CaMg3 (P63/mmc)
functional: DFT (r2SCAN)
CIELAB lightness L*: 92
CIELAB a*: -2
b* value: 4
C* value in CIELAB color space: 4

CuAg₂HF₆ (Pmn2₁)
functional: hybrid DFT (HSE06)
computed band-gap energy: 0.56 eV

NaCrGe2Cl8 (P-1)
functional: r2SCAN+U+rVV10
local magnetic moment on Cr: 2.72 μB

Ga₄Zn (P4/mmm)
functional: DFT (r2SCAN)
theoretical density: 6.18 g/cm3

AgReO4 (Pmn21)
functional: r2SCAN shifted to the HSE06 gap
real part of the refractive index for E ∥ a at 589 nm: 2.16
refractive index nb at 589 nm: 2.12
nc(589 nm): 2.08

Al₄InRhSc (P4/mmm)
functional: DFT (r2SCAN)
volume-normalized absorption cross section of a small nanosphere in water (400–700 nm): 14 μm²/μm³
volume-normalized absorption cross section of a small nanosphere in water (700–1350 nm): 6.4 μm²/μm³

Fe₄MnSc (F4̄3m)
functional: DFT (r2SCAN)
real permittivity ε′ at 633 nm: -2.3
imaginary permittivity ε″ at 633 nm: 23

LaAgS₂O₈ (P3̄m1)
functional: hybrid DFT (HSE06)
computed smallest direct gap: 5.73 eV
computed E_gap with SO coupling: 5.54 eV
computed direct gap Eg,dir with spin-orbit coupling included: 5.63 eV

MnGe (P6₃/mmc)
functional: DFT (r2SCAN)
local magnetic moment on Mn: 3.32 μB
local magnetic moment on Ge: -0.23 μB
measured: MnGe (B20, P213): ordered moment = 1.81 μB (for Mn, neutron powder diffraction)

AlRu₅Nb₂Si₂ (P4/mbm)
functional: DFT (r2SCAN)
magnitude of CQ(Al): 2.11 MHz
highest-frequency Al NQR line: 0.633 MHz
Vzz(Si): 0.65 ×10²¹ V/m²
electric field gradient asymmetry η at the silicon nucleus: 0.63

CoTiB (Pnma)
functional: DFT (r2SCAN)
density of states at the Fermi energy: 0.54 per eV per atom

Mg2Pd3Sn3 (P63/mcm)
functional: DFT (r2SCAN)
mean net atomic charge of Mg from Bader analysis: 1.59 e
mean net atomic charge of Pd from Bader analysis: -1.31 e
mean net atomic charge of Sn from Bader analysis: 0.25 e

Ni2IrCu2Zn2 (C2/m)
functional: DFT (r2SCAN)
ħω_p (intraband, unscreened): 4.27 eV
smallest eigenvalue of the unscreened plasma frequency tensor: 3.43 eV
lowest plasmon energy: 14.45 eV
plasmonic quality factor −ε1/ε2 at 633 nm: 0.43
opaque-surface solar absorptance α_sol: 34 %
visible transmittance T_vis at a film thickness of 10 nm: 21 %

Ge₂As₂O₇ (P1̄)
functional: DFT (r2SCAN)
number of electrons in occupied 4s states per Ge atom: 0.5
normalized first moment of the occupied Ge 4s projected density of states about the VBM: -7.97 eV
number of electrons in occupied 4p states per Ge atom: 1.0
normalized first moment of the occupied Ge 4p projected density of states about the VBM: -4.63 eV
number of electrons in occupied 4s states per As atom: 1.4
normalized first moment of the occupied As 4s projected density of states about the VBM: -6.46 eV

AlV₂C (R3m)
functional: DFT (r2SCAN)
V-3d N(EF) per eV per V atom: 1.08
Al-3p N(EF) per eV per Al atom: 0.094
C-2p N(EF) per eV per C atom: 0.043

Bi₂PtY₅ (Pnma)
functional: r2SCAN+rVV10
saturation magnetisation μ_0M_s: 0.060 T
spin polarization of the density of states at the Fermi level: 22 %

GaCu₅La₂ (Cmcm)
functional: DFT (r2SCAN)
ε″ (interband, 3 eV): 11
ε″ (interband, 5 eV): 6.0

Rh₄TiHf₅ (P4/mmm)
functional: DFT (r2SCAN)
volume per atom: 17.7 Å3/atom

LiO₂ (Pbca)
functional: r2SCAN + SOC
energy separation of the spin-split valence bands: 0.00 meV
linear spin-splitting coefficient for holes: 0.00 eV Å
conduction-band spin splitting: 0.00 meV
spin-splitting parameter α of the conduction band: 0.00 eV Å

Cs3Sm3ZrS8 (R-3m)
functional: hybrid DFT (HSE06)
remark: 4f levels left out
computed band-gap energy: 2.65 eV

RhGaS₃ (Pnma)
functional: hybrid DFT (HSE06)
computed smallest direct gap: 2.73 eV
computed E_gap with SO coupling: 2.67 eV

W₂InLiO₈ (C2/c)
functional: DFT (r2SCAN)
mean net atomic charge of Li from Bader analysis: 0.92 e
mean net atomic charge of In from Bader analysis: 2.08 e
mean net atomic charge of W from Bader analysis: 3.12 e
mean net atomic charge of O from Bader analysis: -1.16 e

C₁₁H₁₆N₂O₅S (P1̄)
functional: hybrid DFT (HSE06)
computed smallest direct gap: 3.11 eV
computed E_gap with SO coupling: 3.04 eV

AuAgCs₄As₂ (C2/m)
functional: r2SCAN+rVV10
Vzz(Cs): -6.93 ×10²¹ V/m²
electric field gradient asymmetry η at the cesium nucleus: 0.20
magnitude of CQ(Cs): 0.574 MHz
highest-frequency Cs NQR line: 0.123 MHz
Vzz(Ag): -22.6 ×10²¹ V/m²
electric field gradient asymmetry η at the silver nucleus: 0.05

Zn₄Te₃Se (P4̄3m)
functional: r2SCAN+rVV10
number of electrons in occupied 4p states per Se atom: 5.1
normalized first moment of the occupied Se 4p projected density of states about the VBM: -2.96 eV

Cs2WOF5 (I4mm)
functional: r2SCAN + SOC
spin magnetization μ₀M: 0.06 T

GaRhSr (P4/nmm)
functional: DFT (r2SCAN)
remark: metallic, and in good metals electrons carry most of the heat
K/G: 1.39
longitudinal sound velocity vL: 3.64 km s⁻¹
sound velocity vT (shear mode): 2.20 km s⁻¹
mean sound speed: 2.44 km s⁻¹
θD: 252 K
κph,min: 0.54 W m-1 K-1

Co₁₄FeGe (P4/mmm)
functional: DFT (r2SCAN)
computed band-gap energy: 0.00 eV

SnZrCl₆ (P3̄1c)
functional: r2SCAN+rVV10
energy above the hull (EAH): 9 meV per atom
cohesive energy of the solid: 3.96 eV atom⁻¹
theoretical density: 3.00 g/cm3
heat of formation with spin-orbit effects included: -1.794 eV atom⁻¹

Al₃Au₂Ca (C2/m)
functional: DFT (r2SCAN)
ħω_p (intraband, unscreened): 4.96 eV
smallest eigenvalue of the unscreened plasma frequency tensor: 3.91 eV
lowest plasmon energy: 13.33 eV
plasmonic quality factor −ε1/ε2 at 633 nm: 0.62
opaque-surface solar absorptance α_sol: 35 %
visible transmittance T_vis at a film thickness of 10 nm: 37 %

Sn₃Sr₂O₈ (P6₃mc)
functional: DFT (r2SCAN)
conduction-band effective mass parallel to the ab plane: 0.32 m₀
conduction-band effective mass along c: 0.49 m₀

PdNi₂Co (P4/mmm)
functional: DFT (r2SCAN)
ε″ (interband, 0.5 eV): 92
ε″ (interband, 0.75 eV): 69
ε″ (interband, 1 eV): 51
ε″ (interband, 1.25 eV): 37
ε″ (interband, 1.5 eV): 30
ε″ (interband, 2 eV): 17